Simulation summary

[PBEsol] Nb2Co3Al (space group P4/mmm), +4.5% biaxial strain in the (110) plane: density of states within about 0.2 eV of the Fermi level = 0.916 states/eV per atom, energy relative to the unstrained cell = 35.87 meV/atom, mean in-plane stress, positive in tension = 9.182 GPa
[WC] A15 IrV3: density of states within about 0.2 eV of the Fermi level = 0.654 states/eV per atom
[r2SCAN] CoRh3Ru4 (space group Pm): density of states within about 0.2 eV of the Fermi level = 0.969 states/eV per atom, spin polarisation near the Fermi level = 6.34 %, largest spin moment on one atom = 1.983 μB
[r2SCAN] Sn2CdSe3 (space group Immm): density of states within about 0.2 eV of the Fermi level = 0.047 states/eV per atom
[r2SCAN] La2YScGa4 (space group P4/mmm): density of states within about 0.2 eV of the Fermi level = 0.515 states/eV per atom
[TASK] Al3Cu2NiZrSc2 (space group Amm2): density of states within about 0.2 eV of the Fermi level = 0.433 states/eV per atom
[r²SCAN+D3(BJ)-ATM] WV3Ta2 (space group R-3m) (remark: doubtful: the average over energy may be far from the value at the Fermi level itself, and can even change the other way): density of states within about 0.2 eV of the Fermi level = 0.490 states/eV per atom
[r2SCAN] LaAuCuGa2 (space group P4/nmm), +0.5% biaxial strain in the (001) plane: density of states within about 0.2 eV of the Fermi level = 0.535 states/eV per atom, mean in-plane stress, positive in tension = 0.634 GPa
[r2SCAN] Cu4W (space group R-3m): density of states within about 0.2 eV of the Fermi level = 0.427 states/eV per atom, elastic constant C11 = 235.7 GPa, elastic constant C12 = 222.2 GPa, elastic constant C13 = 107.2 GPa, elastic constant C33 = 296.1 GPa, elastic constant C44 = 59.30 GPa
[rev-vdW-DF2] PbScSe3 (space group Cmc21): density of states within about 0.2 eV of the Fermi level = 0.426 states/eV per atom
[PBEsol] CrW3B4 (space group Imm2), +1.5% uniaxial strain along [100], other dimensions held: density of states within about 0.2 eV of the Fermi level = 0.459 states/eV per atom, energy relative to the unstrained cell = 3.742 meV/atom, uniaxial stress, positive in tension = 8.206 GPa
[LDA (VWN)] EuPt4Ag (space group F-43m) (remark: not the ground state; doubtful): density of states within about 0.2 eV of the Fermi level = 1.616 states/eV per atom
[PBEsol+SOC] Ba2IrZnO6 (space group Fm-3m) (remark: doubtful): density of states within about 0.2 eV of the Fermi level = 0.536 states/eV per atom, largest spin moment on one atom = 0.719 μB, largest orbital moment on one atom, in size = 0.072 μB
[vdW-DF3-opt2] Ga2Ni2LaMg (space group P-3m1), +2.4% biaxial strain in the (0001) plane, other dimensions held: density of states within about 0.2 eV of the Fermi level = 0.659 states/eV per atom, energy relative to the unstrained cell = 13.76 meV/atom, mean in-plane stress, positive in tension = 4.971 GPa
[LDA] Mn2CaP2 (space group I4/mmm), -0.5% biaxial strain in the (001) plane: density of states within about 0.2 eV of the Fermi level = 0.781 states/eV per atom, spin polarisation near the Fermi level = -28.02 %, largest spin moment on one atom = 0.917 μB; vs experiment: Mn2CaP2 (P-3m1): ordered moment = 4.2 μB (for Mn, give or take 0.5, at a low temperature, by neutron diffraction, on a single crystal)
[HSE06] Hf4N3 (space group C2/m): density of states within about 0.2 eV of the Fermi level = 0.295 states/eV per atom, shear modulus (Hill average) = 132.8 GPa, Young's modulus (Hill average) = 335.0 GPa, Poisson's ratio (Hill average) = 0.261, longitudinal speed of sound in a polycrystal = 5.499 km/s, transverse speed of sound in a polycrystal = 3.127 km/s
[LDA] MoIrO5 (space group Amm2), at 2 GPa: density of states within about 0.2 eV of the Fermi level = 0.281 states/eV per atom
[SCAN] SnMg7 (space group Fm-3m), +2% biaxial strain in the (001) plane: density of states within about 0.2 eV of the Fermi level = 0.381 states/eV per atom
[optB88-vdW] RhCo4Ir3 (space group P4mm), at 6 GPa: density of states within about 0.2 eV of the Fermi level = 1.355 states/eV per atom, spin polarisation near the Fermi level = -17.71 %, largest spin moment on one atom = 1.623 μB
[PBEsol] MgLu3Rh3Zn2 (space group Amm2): density of states within about 0.2 eV of the Fermi level = 0.504 states/eV per atom
[PBEsol+SOC] AuFe2CrN (space group P4/mmm): density of states within about 0.2 eV of the Fermi level = 1.015 states/eV per atom, largest spin moment on one atom = 2.226 μB, largest orbital moment on one atom, in size = 0.057 μB
[PBEsol] Rh2CoCuAl4 (space group R-3m): density of states within about 0.2 eV of the Fermi level = 0.502 states/eV per atom, elastic constant C11 = 298.3 GPa, elastic constant C12 = 145.9 GPa, elastic constant C13 = 109.8 GPa, elastic constant C33 = 327.2 GPa, elastic constant C44 = 33.65 GPa
[PBEsol] Pt3Te2 (space group R32): density of states within about 0.2 eV of the Fermi level = 0.311 states/eV per atom, shear modulus (Hill average) = 38.77 GPa, Young's modulus (Hill average) = 105.3 GPa, elastic constant C11 = 190.5 GPa, elastic constant C12 = 116.3 GPa, elastic constant C13 = 77.84 GPa
[r2SCAN] Cd4Au5 (space group I4/mmm): density of states within about 0.2 eV of the Fermi level = 0.283 states/eV per atom
[OFR2] Ga3CuSc3Ge2 (space group P-62m): density of states within about 0.2 eV of the Fermi level = 0.470 states/eV per atom
[PBEsol] La2GaTe (space group R-3m): density of states within about 0.2 eV of the Fermi level = 0.678 states/eV per atom, mean Fermi velocity = 3.377 10⁵ m/s, shear modulus (Hill average) = 21.71 GPa, Young's modulus (Hill average) = 57.55 GPa, elastic constant C11 = 81.45 GPa, elastic constant C12 = 30.88 GPa
[PBEsol] GaNi5As (space group P4/mmm): density of states within about 0.2 eV of the Fermi level = 0.216 states/eV per atom, shear modulus (Hill average) = 85.46 GPa, Young's modulus (Hill average) = 223.7 GPa, elastic constant C11 = 280.4 GPa, elastic constant C12 = 139.4 GPa, elastic constant C13 = 160.9 GPa
[MN12-L] Al4Cu2AgIr (space group P3m1): density of states within about 0.2 eV of the Fermi level = 0.223 states/eV per atom
[optPBE-vdW] BiGaIn6 (space group P4/mmm): density of states within about 0.2 eV of the Fermi level = 0.472 states/eV per atom
[PBEsol] Fe3CrZr4 (space group P4/mmm): density of states within about 0.2 eV of the Fermi level = 0.718 states/eV per atom, spin polarisation near the Fermi level = -36.58 %, largest spin moment on one atom = 1.354 μB
[r2SCAN] NiCo5 (space group Cmmm), -0.8% uniaxial strain along [100]: density of states within about 0.2 eV of the Fermi level = 0.831 states/eV per atom, spin polarisation near the Fermi level = -68.37 %, largest spin moment on one atom = 1.976 μB, energy relative to the unstrained cell = 0.262 meV/atom, uniaxial stress, positive in tension = -1.091 GPa
[LAK] InTiSc2O6 (space group R3), at 6 GPa: density of states within about 0.2 eV of the Fermi level = 0.359 states/eV per atom, spin polarisation near the Fermi level = 100 %, largest spin moment on one atom = 0.787 μB